We ran HSE06@PBE on beta-InSe (P63/mmc) (-4.5% biaxial strain in the (0001) plane) and found that its calculated minimum direct band gap is 1.813 eV. In the lab, unstrained InSe (P63/mmc) shows a band gap of 1.28 eV. We ran HSE06@PBE on Ba2InSbSe5 (Cmc21) (+3% biaxial strain in the (001) plane) and found that its calculated minimum direct band gap is 1.822 eV. We ran LDA on CdPbSSe (R3m) and found that its calculated minimum direct band gap is 1.596 eV. We ran HSE06 on GeO₄Si (P2₁, no. 4) and found that its calculated minimum direct band gap is 6.220 eV. We ran LDA on magnesium metastannate (MgSnO₃) (R32, no. 155) (uniaxial [112̄0] strain of -2.4%) and found that its calculated minimum direct band gap is 2.453 eV. We ran HSE03 on GaAl₃As₄ (gallium aluminum arsenide) (Amm2, no. 38) and found that its calculated minimum direct band gap is 1.766 eV. In experiments on Ga0.25Al0.75As (alloy, F-43m), the smallest direct gap is 2.42 eV (300 K, Schottky barrier photoresponse). We ran PBE0@PBE on N₄Si₂Zr (Cc, no. 9) and found that its calculated minimum direct band gap is 3.968 eV. We ran PBE on Cs₄ZnCl₆ (cesium zinc chloride) (Im3̄m, no. 229) (uniaxial [001] strain of -3%) and found that its calculated minimum direct band gap is 4.121 eV. We ran WC on MgCdZn₂Te₄ (magnesium cadmium zinc telluride) (Cm, no. 8) (+1.5% (001) biaxial strain) and found that its calculated minimum direct band gap is 1.041 eV. When GaO₆Pb₂Sb (P4/mmm, no. 123) is calculated with HSE06@PBE, the calculated minimum direct band gap is 1.718 eV. When HfZr3O8 (Amm2) (+1% biaxial strain in the (010) plane, other dimensions held) is calculated with HSE06@PBE, the calculated minimum direct band gap is 6.218 eV. When NaAuBr2 (R-3m) (at 2 GPa) is calculated with GW (G0W0 from PBE), the calculated minimum direct band gap is 2.258 eV. We ran PBEsol on zinc-blende gallium nitride and found that its calculated minimum direct band gap is 1.721 eV. Measurements on it find a band gap of 3.3 eV (zincblende, 0 K, direct). We ran GW (G0W0 from PBE) on HfSSe (P3m1, no. 156) and found that its calculated minimum direct band gap is 2.390 eV. When Pb₂TiHfO₆ (lead titanium hafnium oxide) (Amm2, no. 38) is calculated with revPBE, the calculated minimum direct band gap is 2.316 eV. When Sr₂CaHf₃O₉ (strontium calcium hafnium oxide) (P4/mmm, no. 123) (under 4.5 GPa pressure) is calculated with r2SCAN, the calculated minimum direct band gap is 4.673 eV. We ran PBEsol on Li₂NbBiO₆ (lithium niobium bismuth oxide) (R3̄, no. 148) and found that its calculated minimum direct band gap is 1.742 eV. We ran LDA on C₂SiZr (Cm, no. 8) and found that its calculated minimum direct band gap is 0.306 eV. We ran HSE06@PBE on W₂MoO₉ (tungsten molybdenum oxide) (Cmmm, no. 65) (uniaxial [001] strain of +3%) and found that its calculated minimum direct band gap is 1.986 eV. When GaInSSe (P6̄m2, no. 187) (uniaxial [0001] strain of -3%) is calculated with HSE06@PBE, the calculated minimum direct band gap is 1.101 eV. When AuS₂Sb (P3m1, no. 156) (under 2 GPa pressure) is calculated with PBE (remark: doubtful: the gap is so narrow that the bands may be crossed or inverted), the calculated minimum direct band gap is 0.336 eV. When HgS₂Se₂Zn₃ (P3m1, no. 156) is calculated with HSE06@PBE, the calculated minimum direct band gap is 1.779 eV. When GaBP2 (P3m1) (+1.6% biaxial strain in the (0001) plane) is calculated with LDA, the calculated minimum direct band gap is 0.849 eV. We ran PBEsol0 on calcium iodide (CaI₂) (Pnnm, no. 58) and found that its calculated minimum direct band gap is 5.191 eV. When Li4TeSeO8 (Amm2) is calculated with PBE, the calculated minimum direct band gap is 2.806 eV. We ran PBEsol on SnSi₂ (tin silicide) (I4̄m2, no. 119) (biaxially strained by +1.6% in the (110) plane, cell otherwise fixed) and found that its calculated minimum direct band gap is 0.238 eV. We ran PBEsol on LuKTe₂ (lutetium potassium telluride) (I4/mcm, no. 140) (keeping the LuTlTe₂ lattice) and found that its calculated minimum direct band gap is 1.399 eV. We ran PBE0+D3(BJ)-ATM on Na₄O₉P₂Ti (Cmme, no. 67) (remark: doubtful: the step to a band edge, which was taken from another method's bands, may not hold here) and found that its calculated minimum direct band gap is 5.352 eV. We ran PBE+D3(BJ) on GeN₄Si₂ (P2₁/m, no. 11) ([010]–[100] shear strain: +4.5%) and found that its calculated minimum direct band gap is 3.849 eV. When BN (P63/mmc) (started as NiAs type) is calculated with rSCAN, the calculated minimum direct band gap is 5.595 eV. Experiment gives BN (hexagonal (h-BN), P63/mmc) a smallest direct gap of 6.4 eV (film, 300 K, photocurrent spectroscopy). We ran HSE06 on titanium dioxide-II (Pbcn, no. 60) and found that its calculated minimum direct band gap is 4.083 eV. In experiments on TiO2 (anatase, I41/amd), the smallest direct gap is 3.5 eV. When LiInTe2 (P-4m2) is calculated with rev-vdW-DF2, the calculated minimum direct band gap is 0.731 eV. In the lab, LiInTe2 (chalcopyrite, I-42d) shows a band gap of 1.46 eV.